With GGA-PBE, we obtain for WReTe4 (P-6m2) (remark: doubtful: it includes the strain energy of another functional's geometry) a ΔHf of 0.06 eV/atom.
Calculations on ordered K0.5Na0.5GaO2 (P1) with r2SCAN+rVV10 (remark: doubtful: it includes the strain energy of another functional's geometry) yield a total energy with respect to the C2/m-ordered phase of 0.695 meV/atom.
Calculations on PtCoNiPdSi8 (R3m) with GGA-PBE yield a ΔHf of -0.35 eV/atom.
Calculations on CuAsCl4 (C2/m) with DFT-LDA yield an atomic volume of 20.1 Å^3/atom.
Measurements on SnSe (Fm-3m) find a = 5.99 Å (NaCl type, 298 K). Measurements on SnSe (orthorhombic distorted rock salt, Pnma) find a density of 6.18 g/cm³ (300 K). With GGA-PBEsol, we obtain for rock-salt SnSe (Fm-3m) a ρ_calc of 6.230 g/cc, a mean nearest-neighbour distance of 2.975 Å, a lattice constant a of 5.951 Å and an average of the 6 shortest interatomic distances from the Sn site of 2.975 Å.
Calculations on Mn3Co2O5 (R-3m) with MACE-MPA-0 (machine-learned potential) yield an atomic volume of 11.0 Å^3/atom.
With GGA-PBEsol, we obtain for MnPtAgGe (F-43m) (on the lattice of MnCoAgGe) a net magnetization of 0.98 μB per atom.
Calculations on InGaAl2O6 (R3) (-1.5% uniaxial strain along [11-20]) with GGA-PBE yield a strain-induced change in total energy of 2.143 meV/atom and a tension-positive uniaxial stress of -4.352 GPa.
Calculations on a sheet of Sc2Se2Te (-0.75% biaxial strain in its plane) with BLYP (remark: doubtful) yield a valence band maximum below the vacuum level of 5.23 eV.
Calculations on In3Cu5O4 (C2/m) (at 5 GPa) with GGA-PBE yield a d_max from Cu to its first coordination shell of 1.852 Å and a (V − V0)/V0 of -13.74 %.
When Hf2Cu (I4/mmm) is measured, the volume is 18.64 Å³/atom (diffraction). With GGA-PBEsol, we obtain for MoSi2-type Hf2Cu (I4/mmm) an atomic volume of 18.0 Å^3/atom.
With GGA-PBEsol, we obtain for LaScSb (I4/mmm) an electronic density of states near the Fermi level (within about 0.2 eV) of 1.468 states/eV per atom.
Calculations on NaSc2AuO4 (C2/m) with GGA-PBE (remark: doubtful) yield a hole effective mass (harmonic mean over directions) of 0.689 m_0.
With GGA-PBEsol, we obtain for TaZn2 (Cmmm) (+0.8% uniaxial strain along [001]) a d_max from Ta to its first coordination shell of 2.837 Å and an average transverse strain of -0.256 %.
Calculations on a sheet of PdTe2 (+2% biaxial strain in its plane) with optB88-vdW (remark: doubtful) yield a me* of 1.30 m_0.
Calculations on Cu3SSe2 (P3m1) with r2SCAN meta-GGA yield an electronic density of states near the Fermi level (within about 0.4 eV) of 0.344 states/eV per atom.
Calculations on Ti3In2MnO9 (C2/m) with PBE+U yield a net magnetization of 0.33 μB per atom.
With MACE-MPA-0 (machine-learned potential), we obtain for ordered Si0.5Ge0.5 (P-3m1) a ΔHf of 0.00 eV/atom.
Calculations on half-Heusler LuPtBi (F-43m) with GGA-PBE yield a ΔHf of -0.94 eV/atom.
Calculations on ZrPtS4 (C2/m) (+0.8% uniaxial strain along [001]) with rVV10 yield a me* of 0.39 m_0.
Calculations on TaNbN2 (Cm) with DFT-LDA yield an electronic density of states near the Fermi level (within about 0.4 eV) of 0.131 states/eV per atom.
With DFT-LDA, we obtain for Mg2Pt (P6222) an electronic density of states near the Fermi level (within about 0.4 eV) of 0.339 states/eV per atom.
Calculations on Na2H8AsPO10 (Pm) (at 6 GPa) with r2SCAN meta-GGA yield a me* of 0.67 m_0.
With PBE+D4, we obtain for CsCl-type CsAu (Pm-3m) (-2.4% uniaxial strain along [001]) a strain-induced change in total energy of 1.236 meV/atom and a tension-positive uniaxial stress of -0.411 GPa.
With GGA-PBE, we obtain for MgHfSi2O7 (C2) a hole effective mass (harmonic mean over directions) of 2.618 m_0.
Calculations on PbFe2SnO6 (P4/mmm) with GGA-PBEsol yield an electronic density of states near the Fermi level (within about 0.2 eV) of 0.432 states/eV per atom, a spin polarization P close to the Fermi level of -4.47 % and a max. atomic spin moment ms of 2.671 μB.
With GGA-PBE, we obtain for Sr4Pd4NiP5 (Cmcm) a max. atomic spin moment ms of 0.000 μB.
Calculations on BaMnSb2 (I4/mmm) (+1.5% uniaxial strain along [110], other dimensions held) with GGA-PBE yield a net magnetization of 0.00 μB per atom.
With DFT-LDA, we obtain for ordered Cd0.5Hg0.5S0.75Se0.25 (P3m1) (+2% biaxial strain in the (10-10) plane) a strain-induced change in total energy of 4.371 meV/atom and a half-trace of the in-plane stress tensor (compression negative) of 1.382 GPa.
Calculations on ordered NbAs0.5P0.5 (Imm2) (+3% shear strain between [010] and [100]) with GGA-PBEsol (remark: doubtful) yield an electronic density of states near the Fermi level (within about 0.2 eV) of 0.173 states/eV per atom and a Fermi-surface average of vF of 3.096 10⁵ m/s.
With MACE-MPA-0 (machine-learned potential), we obtain for NbCrCSi (P4/mmm) a K0 of 125 GPa.
With GGA-PBEsol, we obtain for Ta3WO8 (P2/m) an electronic density of states near the Fermi level (within about 0.4 eV) of 0.379 states/eV per atom.